| Formula | Symmetry | Case | measured | Theory | Remark | Cell volume per atom [A^3/atom] |
|---|---|---|---|---|---|---|
| HgTe | P63/mmc | - | HgTe (F-43m): volume 34.01 Å³/atom (diffraction) | DFT (PBEsol) | - | 33.5 |
| ordered Sr0.5Ca0.5PbTe2 | Cmmm | - | - | HSE06 hybrid DFT | - | 34.8 |
| SrRh2O6 | P-31m | - | - | DFT (PBEsol) | doubtful | 13.5 |
| Zr4AsSe5 | C2/m | - | - | r2SCAN meta-GGA | - | 23.8 |
| Sr6IrO | P-31m | - | - | DFT (PBEsol) | - | 38.2 |
| CoTi2Cu2 | P-3m1 | - | - | DFT (PBEsol) | - | 13.1 |
| ZrAs2O6F2 | P-3m1 | - | - | r²SCAN+D3(BJ) | - | 14.5 |
| TiNb3S4Se4 | P3m1 | under 1.5 GPa | - | rVV10 | - | 20.8 |
| W5Te8 | C2/m | +1.5% [001] uniaxial strain | - | PET-OMat-S (machine-learned potential) | - | 24.5 |
| C6Cl2N2S4 | P2_1/c | +2.4% equibiaxial strain in (001) | unstrained C6Cl2N2S4 (P21/c): volume 16.90 Å³/atom (293 K, diffraction) | rVV10 | - | 17.1 |
| In3Al2B3P8 | P222 | -1% biaxial strain in the (010) plane | - | DFT (PBEsol) | - | 18.1 |
| Pr2SeH4 | R-3m | - | - | r2SCAN meta-GGA | - | 14.2 |
| COTe | R3m | - | - | HSE06+D3 | - | 30.2 |
| Mo2Ga2C | P63/mmc | - | - | r2SCAN meta-GGA | - | 14.5 |
| full-Heusler TiCo2Sn | - | +1.5% equibiaxial strain in (110) | unstrained TiCo2Sn (Fm-3m): volume 14.02 Å³/atom (diffraction) | DFT (PBEsol) | - | 13.8 |
| B2Al5P7 | R3m | under 8 GPa | - | GFN1-xTB (tight binding) | - | 17.4 |